Calculated properties

hybrid DFT (HSE06) gives CaGe(PO$_4$)$_2$ (space group C2/c) a theoretical band gap E$_g$ of 6.4 eV.
hybrid DFT (HSE06) predicts that Hg$_4$GeS$_6$ (space group Cc) has a theoretical band gap E$_g$ of 1.2 eV.
hybrid DFT (HSE06) predicts that PdP$_4$F$_{12}$ (space group I-43m) has a theoretical band gap E$_g$ of 6.0 eV.
DD-r2SCANH predicts that brookite TiO$_2$ (space group Pbca) has a theoretical band gap E$_g$ of 4.1 eV. In experiments on TiO2 (Pbca), the band gap is 3.0 eV (brookite).
r2SCAN+rVV10 predicts that MoAs$_2$ (space group C2/m) (no spin) has a theoretical band gap E$_g$ of 0.0 eV. When MoAs2 (C2/m) is measured, the band gap is 0 eV (a metal, no gap).
DFT (r2SCAN) gives TiAlSi (space group Cmcm) a theoretical band gap E$_g$ of 0.0 eV.
hybrid DFT (HSE06) gives Be15Ge17P32 (space group P-4) (no spin) a theoretical band gap E$_g$ of 0.0 eV.
GW (G0W0 from r2SCAN) gives Mg$_{15}$SnSe$_8$S$_8$ (space group Fmm2) (start: r²SCAN) a theoretical band gap E$_g$ of 3.0 eV.
DD-r2SCANH predicts that SrNdCuS3 (space group Pnma) (remark: 4f levels left out) has a theoretical band gap E$_g$ of 2.5 eV. As measured, SrNdCuS3 (Pnma) has a band gap of 1.94 eV (powder, diffuse reflectance).
DFT (r2SCAN) predicts that PtSc$_7$Mo$_{12}$O$_{48}$ (space group P1) has a theoretical band gap E$_g$ of 1.3 eV.
hybrid DFT (HSE06) predicts that chalcopyrite ZnGeAs$_2$ has a theoretical band gap E$_g$ of 1.0 eV. Experiment gives it a band gap of 1.15 eV.
r2SCANh gives ZrTi7(CO3)16 (space group P-1) a theoretical band gap E$_g$ of 3.3 eV.
hybrid DFT (HSE06) predicts that InTe (space group P6$_3$/mmc) has a theoretical band gap E$_g$ of 1.0 eV. Measurements on InTe (P63/mmc) find a band gap of 1.8 eV (film, 2 layers, scanning tunnelling spectroscopy).
HSEsol predicts that NbGe$_{38}$Sb$_7$I$_8$ (space group R3) has a theoretical band gap E$_g$ of 1.2 eV.
hybrid DFT (HSE06) predicts that CuNbO$_3$ (space group C2/m) has a theoretical band gap E$_g$ of 2.4 eV. Measurements on it find a band gap of 2.0 eV (monoclinic).
DFT (r2SCAN) gives Zr$_3$SbN (space group Cmcm) a theoretical band gap E$_g$ of 0.0 eV.
GW (G0W0 from r2SCAN) predicts that cubic ZrOS (start: r²SCAN) has a theoretical band gap E$_g$ of 3.8 eV.
hybrid DFT (HSE06) gives Rb$_2$TiO$_3$ (space group Cmce) a theoretical band gap E$_g$ of 5.5 eV.
r2SCAN+rVV10 gives ZnInAsTe (space group R3m) a theoretical band gap E$_g$ of 0.7 eV.
PBE0 predicts that LiIn7Si4F24 (space group P-43m) has a theoretical band gap E$_g$ of 5.2 eV.
r2SCAN+rVV10 gives Ba$_3$SbI$_3$ (space group I4$_1$32) a theoretical band gap E$_g$ of 1.5 eV.
hybrid DFT (HSE06) predicts that Pt$_{15}$OsSe$_{16}$ (space group Fmm2) has a theoretical band gap E$_g$ of 0.8 eV.
r2SCANh gives TlB$_{15}$As$_8$P$_8$ (space group C2) a theoretical band gap E$_g$ of 1.0 eV.
hybrid DFT (HSE06) gives RbBiS$_2$ (space group R-3m) a theoretical band gap E$_g$ of 2.1 eV. In experiments on RbBiS2 (R-3m), the band gap is 1.36 eV (300 K, thermal gap).
r2SCAN+rVV10 predicts that CsPrZnSe$_3$ (space group Cmcm) (remark: 4f levels left out) has a theoretical band gap E$_g$ of 2.4 eV.
an optimally tuned hybrid with spin-orbit coupling predicts that sulvanite Cu$_3$VS$_4$ (space group P-43m) has a theoretical band gap E$_g$ of 2.2 eV. Measurements on it find a band gap of 1.3 eV (infrared absorption edge).
r2SCAN+rVV10 predicts that Sn$_2$SiS$_6$ (space group Ibam) has a theoretical band gap E$_g$ of 2.0 eV.
an optimally tuned hybrid with spin-orbit coupling predicts that sphalerite-type CdSe has a theoretical band gap E$_g$ of 1.8 eV. In the lab, CdSe (F-43m) shows a band gap of 1.67 eV (zincblende).
hybrid DFT (HSE06) predicts that ordered AlSb$_{0.125}$As$_{0.875}$ (space group F-43m) has a theoretical band gap E$_g$ of 1.6 eV.
r2SCAN+rVV10 gives Nb9O21(AsO4) (space group I-4) a theoretical band gap E$_g$ of 2.7 eV.
hybrid DFT (HSE06) predicts that Zn$_3$Ga$_2$Ge$_3$N$_8$ (space group P-4) has a theoretical band gap E$_g$ of 2.9 eV.
hybrid DFT (HSE06) predicts that Lu$_{11}$Y$_{12}$TaO$_{26}$(O$_2$)$_{11}$ (space group P1) has a theoretical band gap E$_g$ of 5.1 eV.